First-principles data

| Formula | Space group | System | experimental value | Method | Remark | Result |
|---|---|---|---|---|---|---|
| ordered Zr0.5Ti0.5O2 | Pc, monoclinic | with the lattice vectors of HfZrO4 | - | DFT (PBE) | - | average nearest-neighbor distance ⟨dNN⟩ 1.960 Å; ⟨dNN⟩ (Ti site, 7-fold coordination) 2.166 Å |
| NbCo2 | P-3m1, trigonal | - | - | DFT (PBEsol) | - | density 9.018 g/cm3; average nearest-neighbor distance ⟨dNN⟩ 2.484 Å; a 2.643 Å; c lattice constant 6.413 Å; ⟨dNN⟩ (Nb site, 12-fold coordination) 2.693 Å |
| GaBP2 | P-4m2, tetragonal | - | - | DFT (PBEsol) | - | calculated min. direct gap 0.626 eV |
| ordered In0.25Al0.75Sb0.5As0.5 | Amm2, orthorhombic | - | - | MACE-MPA-0 (machine-learned potential) | - | Debye temperature derived from elastic moduli 262.4 K |
| ordered Ge0.5Si2.5N4 | Pm, monoclinic | biaxially strained by -2% in the (010) plane | - | DFT (PBEsol) | - | hole effective mass (harmonic mean over directions) 1.006 m0; ΔE vs. the undeformed cell 14.61 meV/atom; average in-plane stress (σxx + σyy)/2 (tensile > 0) -10.81 GPa |
| CaCdCl4 | - | 2D form, in-plane uniaxial ε = +1.5%, ⊥ shortest lattice translation | - | RPBE | - | electron affinity χ 4.06 eV |
| thorium(IV) carbide | Fm-3m, cubic | with the lattice vectors of ThN | unstrained ThC (Fm-3m): bulk modulus 125 GPa | r2SCAN meta-GGA | - | K0 190 GPa |
| Mg2CdPAs | P3m1, trigonal | biaxially strained by +2.4% in the (0001) plane | - | DFT (PBE) | - | ΔE vs. the undeformed cell 8.802 meV/atom; average in-plane stress (σxx + σyy)/2 (tensile > 0) 2.753 GPa |
| Cu5CdO6 | Cm, monoclinic | - | - | r2SCAN meta-GGA | - | DOS near EF (about ±0.4 eV) 0.466 states/eV per atom |
| orthorhombic MgSiN2 | Pna21 | +2.4% biaxial strain in the (010) plane, other dimensions held | unstrained MgSiN2 (Pna21): static permittivity 9.5 (powder) | DFT (PBEsol) | - | low-frequency dielectric constant 9.4 |
| AuNiB | Pmn21 | - | - | WC | without LO-TO splitting | top zone-centre optical mode 590 cm⁻¹ |
| lead monoselenide | I4/mmm, tetragonal | - | PbSe (Fm-3m): volume 28.71 Å³/atom (diffraction) | rVV10 | - | V/N 30.3 Å^3/atom |
| Au7Ag3Sn2Bi3 | P3m1, trigonal | P = 6 GPa | - | DFT (PBE) | - | a 4.556 Å; c lattice constant 18.53 Å; density 12.80 g/cm3; average nearest-neighbor distance ⟨dNN⟩ 2.809 Å; shortest Sn–neighbor distance in the first coordination shell 2.763 Å; longest Sn–X distance (X = first-shell neighbor) 3.228 Å |
| Fe3Mn6GeSi2 | P-3m1, trigonal | biaxially strained by -0.75% in the (0001) plane | - | MACE-MPA-0 (machine-learned potential) | - | V/N 11.3 Å^3/atom |
| MgGeO3 | C2/m | +3% biaxial strain in the (001) plane | - | DFT (PBEsol) | - | electron effective mass 0.30 m0 |
| Pt2Mo-type VNi2 | Immm, orthorhombic | uniaxial [100] strain of +3% | - | DFT-LDA | - | DOS near EF (about ±0.2 eV) 0.881 states/eV per atom; Fermi velocity averaged over the Fermi surface 3.230 10⁵ m/s |